Computed values

formula; space group; case; functional; remark; volume [A^3/atom]; lab value
Ta2MoWN4; P-6m2; 2 + 2 superlattice; PET-OMat-S (machine-learned potential); -; 10.6; -
zinc cadmium sulfide (ZnCdS2); P4/mmm; periodic 1/1 multilayer; DFT-r2SCAN; -; 18.5; -
lithium zinc oxide (Li2ZnO2); P-3m1; -; PET-OMat-S (machine-learned potential); -; 9.0; -
niobium molybdenum sulfide (NbMoS4); Cm; -; rVV10; -; 19.1; -
PdIrCo4Pt2; P2/c; 2 + 2 superlattice; SevenNet-0 (machine-learned potential); -; 13.4; -
TiMoSe2S2; P3m1; 4 + 4 superlattice; GFN1-xTB (tight binding); doubtful: it relaxed to a cell whose proportions differ from the given one's by over 8%; 18.6; -
Al2B2N2AsP; P3m1; periodic 2/2 multilayer; DFT-PBEsol; -; 11.9; -
Ni2SeS; P-3m1; periodic 2/2 multilayer; PET-OMat-S (machine-learned potential); -; 14.4; -
cadmium mercury sulfide (CdHgS2); Pmn21; -; DFT-PBEsol; -; 25.2; -
Ta2SnSiC4; P3m1; periodic 1/1 multilayer; PET-MAD-S 1.6 (machine-learned potential); -; 13.7; -
LaThAg4; P6/mmm; 1 + 1 superlattice; PET-OMat-S (machine-learned potential); -; 24.1; -
HfSn3Se4S4; Cm; periodic 2/2 multilayer; optB88-vdW; -; 25.5; -
In2AlGaO6; R3; -; DFT-PBE; -; 11.0; -
AlInGa2N2As2; Pmm2; periodic 1/1 multilayer; MACE-MPA-0 (machine-learned potential); doubtful: it relaxed to a cell whose proportions differ from the given one's by over 8%; 17.5; -
Au-Ag-In compound Au2AgIn; Pmm2; -; PET-MAD-S 1.6 (machine-learned potential); -; 18.9; -
zinc blende AlN; -; -; MACE-MPA-0 (machine-learned potential); -; 10.7; AlN (P63mc): volume = 10.43 Å³/atom (diffraction)